When substitutional Ni on the Sc site (Ni_{Sc}) (site 2 of 2) in orthorhombic scandium sesquisulfide (Sc2S3) [#70] (1/16 substitution) is calculated with HSE06, the calculated widest gap near the Fermi level is 1.227 eV, the calculated gap between filled and empty levels is 0.357 eV, the net spin moment of the cell is 1 μB and the largest spin moment on one atom is 1.244 μB. Experimentally, Sc2S3 (Fddd) has an optical gap of 2.53 eV (at an unstated temperature, by diffuse reflectance, on a powder). We ran GW (G0W0 from r²SCAN) on substitutional Mn on the Ti site (Mn_{Ti}) in Ruddlesden-Popper strontium orthotitanate [#139] (1/5 substitution) and found that its calculated widest gap near the Fermi level is 3.788 eV and its calculated gap between filled and empty levels is 3.788 eV. When undoped Sr2TiO4 (I4/mmm) is measured, the band gap is 3.25 eV (powder, photoelectrochemical photocurrent spectrum). We ran HSE12 on a neutral Ca vacancy in CaB2H8 [P42/m] (44-atom cell) and found that its calculated widest gap near the Fermi level is 3.297 eV, its calculated gap between filled and empty levels is 2.250 eV, its net spin moment of the cell is 2 μB and its largest spin moment on one atom is 0.193 μB. When rhombohedral NaAlPb2O6 [#146] is calculated with HSE06, the calculated widest gap near the Fermi level is 1.726 eV and the calculated gap between filled and empty levels is 1.726 eV. We ran DD-PBE0 on neutral Xe at an interstitial site (Xe_{i}) in rhombohedral TlCrF6 [#148] (supercell size: 32 atoms) and found that its calculated widest gap near the Fermi level is 3.375 eV, its calculated gap between filled and empty levels is 3.375 eV, its net spin moment of the cell is 12 μB and its largest spin moment on one atom is 2.855 μB. When Si substituting for In (site 2 of 2) in In2Ga4BP7 [Cm] (1 in 4) is calculated with HSE06, the calculated widest gap near the Fermi level is 1.403 eV and the calculated gap between filled and empty levels is 0.000 eV. We ran PBEsol+D3(BJ) on substitutional As on the O site (As_{O}) (site 1 of 4) in orthorhombic Sr3Sn2O7 [#63] (1/28 substitution) (remark: doubtful) and found that its calculated widest gap near the Fermi level is 0.600 eV. When a neutral Mg vacancy (V_{Mg}) in triclinic Mg2CuAs2O8 [#2] (supercell size: 26 atoms) is calculated with r2SCAN, the calculated widest gap near the Fermi level is 2.875 eV and the calculated gap between filled and empty levels is 0.796 eV. We ran r2SCAN on HgZn3S4 [Pmn21] and found that its calculated widest gap near the Fermi level is 1.754 eV and its calculated gap between filled and empty levels is 1.754 eV. We ran r²SCAN+D3(BJ) on a neutral Te self-interstitial (Te_{i}) in monoclinic Hg2Zn3Se2Te3 [#8] (supercell size: 30 atoms) and found that its calculated widest gap near the Fermi level is 0.526 eV and its calculated gap between filled and empty levels is 0.526 eV. When In substituting for Zn (site 3 of 3) in Zn3S2Se [Cmc21] (16.7% In) is calculated with CAM-B3LYP, the calculated widest gap near the Fermi level is 1.490 eV and the calculated gap between filled and empty levels is 0.000 eV. We ran HSE06 on monoclinic Li2TaO3 [#12] and found that its calculated widest gap near the Fermi level is 2.804 eV and its calculated gap between filled and empty levels is 1.472 eV. We ran B3PW91 on tetragonal Tl3CoCl5 [#140] and found that its calculated widest gap near the Fermi level is 3.759 eV, its calculated gap between filled and empty levels is 3.759 eV and its largest spin moment on one atom is 2.601 μB. We ran r²SCAN+D4 on a neutral O vacancy (V_{O}) (site 2 of 3) in orthorhombic Ca3ZnO4 [#31] (supercell size: 32 atoms) and found that its calculated widest gap near the Fermi level is 1.785 eV and its calculated gap between filled and empty levels is 1.785 eV. When substitutional P on the Sb site (P_{Sb}) in orthorhombic Al4As3Sb [#38] (1/4 substitution) is calculated with DD-r²SCANH, the calculated widest gap near the Fermi level is 1.844 eV and the calculated gap between filled and empty levels is 1.844 eV. We ran HSE06 on substitutional Zn on the In site (Zn_{In}) (site 2 of 2) in rhombohedral CsYIn2Cl6 [#146] (1/6 substitution) (remark: doubtful) and found that its calculated widest gap near the Fermi level is 1.143 eV. When neutral Y on the Ba site (Y_{Ba}) in orthorhombic BaYAgSSe2 [#63] (supercell size: 36 atoms) is calculated with HSE06, the calculated widest gap near the Fermi level is 2.045 eV and the calculated gap between filled and empty levels is 0.000 eV. We ran N12 on Bi substituting for Si in Ag2CdSiSe2Te2 [C2] (1 in 4) and found that its calculated widest gap near the Fermi level is 0.335 eV and its calculated gap between filled and empty levels is 0.000 eV. When orthorhombic Ca3C3Cl2 [#63] is calculated with PBEsol, the calculated widest gap near the Fermi level is 1.198 eV and the calculated gap between filled and empty levels is 1.198 eV. When GeSeTe [C2] is calculated with HSE06, the calculated widest gap near the Fermi level is 0.980 eV and the calculated gap between filled and empty levels is 0.980 eV. We ran HISS on rhombohedral calcium titanium oxide (CaTiO3) [#148] and found that its calculated widest gap near the Fermi level is 6.287 eV and its calculated gap between filled and empty levels is 6.287 eV. Measurements on CaTiO3 (Pnma) find a band gap of 3.4 eV (n-type). When substitutional Bi on the Cd site (Bi_{Cd}) (site 4 of 5) in triclinic Cd5HgTe6 [#1] (1/10 substitution) is calculated with SCAN, the calculated widest gap near the Fermi level is 0.384 eV and the calculated gap between filled and empty levels is 0.000 eV. When substitutional Si on the Ga site (Si_{Ga}) in CuAu-ordered Ga2PAs [#115] (6.25% Si doping, +1% biaxial strain in the (001) plane) is calculated with LDA, the calculated widest gap near the Fermi level is 0.848 eV and the calculated gap between filled and empty levels is 0.000 eV. As measured, undoped GaP0.5As0.5 (alloy, F-43m) has a band gap of 2.05 eV. We ran HSE06 on Co substituting for Cu in Cu2Al2SSe3 [C2] (12.5% Co) and found that its calculated widest gap near the Fermi level is 1.740 eV, its calculated gap between filled and empty levels is 1.740 eV, its net spin moment of the cell is 2 μB and its largest spin moment on one atom is 1.872 μB. We ran revTPSS on a neutral Cd vacancy (V_{Cd}) in tetragonal Cs3CdH5 [#140] (supercell size: 36 atoms) and found that its calculated widest gap near the Fermi level is 3.123 eV and its calculated gap between filled and empty levels is 3.123 eV. When substitutional As on the Se site (As_{Se}) in tetragonal magnesium selenide (MgSe) [#136] (1/16 substitution) is calculated with HISS (remark: doubtful), the calculated widest gap near the Fermi level is 1.915 eV. When undoped MgSe (zincblende, F-43m) is measured, the band gap is 4.0 eV. We ran HSE06+D3(BJ) on S substituting for I in CuI [P-3m1] (1 in 18) (remark: doubtful: the k-mesh, or the interpolation on it, may be too coarse) and found that its calculated widest gap near the Fermi level is 2.321 eV. Experiment gives undoped CuI (zincblende, F-43m) a band gap of 3.1 eV. When Zn substituting for Al in In3GaAl2N6 [C2] (1 in 8) is calculated with HSE06 (remark: doubtful: a missing or small moment may come from starting with too little spin, or none), the calculated widest gap near the Fermi level is 1.780 eV and the calculated gap between filled and empty levels is 0.000 eV. When tetragonal AgZnPS4 [#82] is calculated with mBJ, the calculated widest gap near the Fermi level is 3.213 eV and the calculated gap between filled and empty levels is 3.213 eV. Experiment gives AgZnPS4 (Pna21) a band gap of 2.76 eV (powder, optical gap). When monoclinic Ag5InF8 [#12] is calculated with AM05, the calculated widest gap near the Fermi level is 0.400 eV and the calculated gap between filled and empty levels is 0.400 eV. When substitutional Co on the Zn site (Co_{Zn}) in ilmenite-type zinc metastannate [#148] (x_Co = 25%) is calculated with TASK (remark: doubtful), the calculated widest gap near the Fermi level is 1.478 eV. When undoped ZnSnO3 (R-3) is measured, the optical gap is 3.7 eV (at an unstated temperature, by optical absorption). When substitutional Re on the Ga site (Re_{Ga}) in tetragonal Ga2S2Te [#109] (1/16 substitution) is calculated with HSE06, the calculated widest gap near the Fermi level is 1.439 eV and the calculated gap between filled and empty levels is 1.439 eV.